Calculated properties

Formula, Space group, Case, expt., Method, Remark, Average volume per atom [Å3/atom]
β-PbO2, P42/mnm, +1% biaxial strain in the (001) plane, unstrained PbO2 (P42/mnm): volume = 13.88 Å³/atom (diffraction), CHGNet 0.3.0 (machine-learned potential), -, 15.0
Mn₅Ge₃, I4/mcm, -, -, SevenNet-l3i5 (machine-learned potential), -, 13.2
TlBi, I4/m, -, -, PET-OMAD-S (machine-learned potential), -, 31.0
ordered Sr₅N₂Se₀.₅S₁.₅, P1, -, -, PBEsol, -, 24.7
PdCuPSeS, Cmc21, -, -, BEEF-vdW, -, 18.6
HfV₂C₂, R3̄m, +1.5% uniaxial deformation along [112̄0], -, r²SCAN, -, 11.7
Mg₃BN₃, P4/mmm, -, Mg3BN3 (P63/mmc): volume = 12.46 Å³/atom (diffraction), OFR2, -, 10.6
V₃WCo₂Ge₃, Amm2, -, -, SevenNet-l3i5 (machine-learned potential), doubtful: it relaxed to a cell whose proportions differ from the given one's by over 8%, 13.7
In6AlGaP8, Amm2, -, -, MACE-MPA-0 (machine-learned potential), -, 25.1
WRu₄, I4/m, -, -, SevenNet-l3i5 (machine-learned potential), -, 14.4
MnCo4Ga5, P4/mmm, -, -, PBEsol, -, 11.7
Pb₇SSe₄Te₂, R3̄m, -, -, r²SCAN, -, 30.5